Computed values

Compound & Space group & System & Theory & Remark & Result & experiment \\
\hline
ZrNbN2 (zirconium niobium nitride) & P4/mmm & - & RPBE & - & ΔHf -1.38 eV/atom & - \\
PtAuNi2Si2 (platinum gold nickel silicide) & P3m1 & biaxially strained by -0.5% in the (0001) plane & PBE & - & electronic density of states near the Fermi level (within about 0.2 eV) 0.365 states/eV per atom & - \\
bcc iron & Im-3m & - & PBEsol & - & electronic density of states near the Fermi level (within about 0.2 eV) 0.948 states/eV per atom; average vF 4.152 10⁵ m/s; spin polarisation of the electronic states near the Fermi level 44.59 %; modulus of rigidity (Hill average) 102.1 GPa; modulus of elasticity (Hill average) 264.8 GPa; elastic tensor component C11 316.6 GPa & shear modulus = 81.6 GPa (bcc), Young's modulus = 206 GPa (293 K), C11 = 237 GPa (bcc, 250 K) \\
Cs-K compound CsK & Pm-3m & biaxially strained by -3% in the (001) plane & PET-OMat-S (machine-learned potential) & - & lowest zone-center optical phonon frequency (negative if imaginary) 50.73 1/cm & - \\
hcp scandium & P6_3/mmc & biaxially strained by +1.5% in the (10-10) plane & MACE-MPA-0 (machine-learned potential) & without LO-TO splitting & highest phonon wavenumber at q = 0 (without LO–TO splitting) 214 1/cm & unstrained Sc (P63/mmc): highest zone-centre phonon = 230.5 cm⁻¹ (inelastic neutron scattering) \\
Hf3SiO8 & Amm2 & - & LDA & - & me* 0.80 m_e & - \\
CuAu-ordered GaAlN2 & - & - & PBEsol & - & average volume per atom 10.9 Å3/atom & - \\
RbKMg2F6 (rubidium potassium magnesium fluoride) & P4/mmm & - & HSE06@PBE & - & calculated minimum direct band gap 9.765 eV & - \\
In-Sn compound InSn & P6_3/mmc & biaxially strained by +1% in the (11-20) plane & PBEsol & - & lowest zone-center optical phonon frequency (negative if imaginary) 74.16 1/cm & - \\
InGaAlN3 & P63mc & - & r2SCAN & - & hole effective mass (harmonic mean over directions) 0.528 m_e; modulus of rigidity (Hill average) 89.18 GPa; modulus of elasticity (Hill average) 228.8 GPa; elastic tensor component C11 298.8 GPa; elastic tensor component C12 115.3 GPa & - \\
CuIn2Al3O8 (copper indium aluminum oxide) & Cm & - & PBE & - & average volume per atom 11.4 Å3/atom & - \\
Pb2TiVS6 (lead titanium vanadium sulfide) & Pmm2 & biaxially strained by -0.8% in the (001) plane & LDA & - & Fermi-level density of states 0.342 states/eV per atom; spin polarisation of the electronic states near the Fermi level 75.19 %; max. atomic spin moment ms 0.684 μ_B; energy relative to the unstrained structure 0.348 meV atom⁻¹; mean in-plane stress σ∥ (positive = tensile) -0.265 GPa & - \\
GaBSb2 & R3m & - & WC & doubtful: it includes the strain energy of another functional's geometry & ΔHf 0.30 eV/atom & - \\
La2FeScO6 (lanthanum iron scandium oxide) & R-3 & - & PBE & - & ΔHf -2.91 eV/atom & - \\
W3Mo5N8 & P-6m2 & - & r2SCAN & - & average volume per atom 10.1 Å3/atom & - \\
ZrMoN2 & P-6m2 & +0.75% biaxial strain in the (0001) plane & LDA & - & calculated energy band gap 0.00 eV & - \\